crystal; space group; case; method; remark; result; expt.
ZnBi; Pbca; -0.8% biaxial strain in the (001) plane; DFT-PBEsol; -; "density of states within about 0.4 eV of the Fermi level 0.150 states/eV per atom; energy relative to the unstrained cell 0.893 meV/atom; mean in-plane stress, positive in tension -0.618 GPa"; -
CaCd2ZnO4; Cm; -; DFT-PBE; -; "hole mass (harmonic mean over directions) 0.542 m_e; energy relative to the Pm order with 46% unlike pairs -7.415 meV/atom"; -
Li5TaO5; C2/m; -; optB88-vdW; -; volume 10.0 Å³ per atom; -
3R-TaSe2; -; R3m starting geometry (form 1); DFT (LDA); -; "density of states within about 0.2 eV of the Fermi level 0.799 states/eV per atom; mean Fermi velocity 2.743 10⁵ m/s"; -
YNbO4; P2_1/c; (001) biaxial strain, ε = +1.2%; DFT (r2SCAN); -; calculated smallest direct gap 2.605 eV; unstrained YNbO4 (C2/c): band gap = 4.1 eV (powder, absorption edge and luminescence excitation)
NbTaCSi; R3m; constrained to the HfTaCSi lattice; DFT-PBE; -; "density of states within about 0.2 eV of the Fermi level 0.690 states/eV per atom; mean Fermi velocity 4.873 10⁵ m/s"; -
SrAl2HfO6; R32; -; HSE06@PBE; -; calculated band gap 5.65 eV; -
Ruddlesden–Popper Sr2FeO3F; -; (001) biaxial strain, ε = -0.5%; DFT-PBE; -; "lattice constant a 3.859 Å; lattice constant c 13.39 Å; density 4.965 g/cm³; mean distance to the nearest neighbour 2.188 Å; shortest distance from F to its first shell of neighbours 2.502 Å; longest distance from F to its first shell of neighbours 3.209 Å"; unstrained Sr2FeO3F (P4/nmm): a = 3.854, c = 13.147 Å (diffraction)
β-FeB; -; -; DFT-PBEsol; -; volume 7.8 Å³ per atom; volume = 8.23 Å³/atom (300 K, diffraction)
Zn4S2SeTe; P1; -; Stillinger-Weber (force field); -; volume 22.9 Å³ per atom; -
NbPCl; P-6m2; P = 1.5 GPa; PBE+D3(BJ); -; calculated band gap 0.00 eV; -
TiVO4; I-4m2; -; RPBE; -; "density of states within about 0.2 eV of the Fermi level 0.552 states/eV per atom; largest spin moment on one atom 0.807 μB"; -
Mg3Sb2; P-3m1; -; DFT (r2SCAN); -; bulk modulus 46 GPa; bulk modulus = 38 GPa (trigonal CaAl2Si2-type, 300 K, equation of state fit to powder XRD)
Hf2Zr3C5; R-3m; (10-10) biaxial strain, ε = +1%; RPBE; -; density of states within about 0.2 eV of the Fermi level 0.148 states/eV per atom; -
CdCoO2; Pmc2_1; antiferromagnetic order between adjacent (100) planes; DFT-PBE; -; calculated band gap 0.00 eV; -
Sn2Zn3O5; Imm2; -; SevenNet-l3i5 (machine-learned potential); -; lowest optical phonon at the zone centre (negative if imaginary) 44.52 cm⁻¹; -
KSbS2; R-3m; -; DFT (LDA); doubtful; hole mass (harmonic mean over directions) 1.206 m_e; -
PbFe2TiO6; R3; -; DFT-PBEsol; doubtful; mean electron mass 5.31 electron masses; -
Ti2CdN2; P4mm; -; RPBE; -; density of states within about 0.2 eV of the Fermi level 0.542 states/eV per atom; -
Pb5Ge2Si5; Pmm2; -; PET-MAD-S 1.6 (machine-learned potential); -; lowest optical phonon at the zone centre (negative if imaginary) 13.71 cm⁻¹; -
InGaS2; P-6m2; -; vdW-DF-cx; -; "hole mass (harmonic mean over directions) 0.319 m_e; shear modulus (Hill average) 19.97 GPa; Young's modulus (Hill average) 50.42 GPa; elastic constant C11 88.28 GPa; elastic constant C12 28.19 GPa"; -
KLiTa2O6; R3; -; SevenNet-l3i5 (machine-learned potential); -; "shear modulus (Hill average) 24.37 GPa; Young's modulus (Hill average) 63.42 GPa; elastic constant C11 181.7 GPa; elastic constant C12 90.71 GPa; elastic constant C13 14.09 GPa; elastic constant C33 39.63 GPa"; -
Co5Ga3Al2; R-3m; -; DFT-PBE; -; energy of formation -0.39 eV per atom; -
Sr2ZnP2; Ibam; -; PET-OMat-S (machine-learned potential); without LO-TO splitting; top optical phonon 279 cm⁻¹; -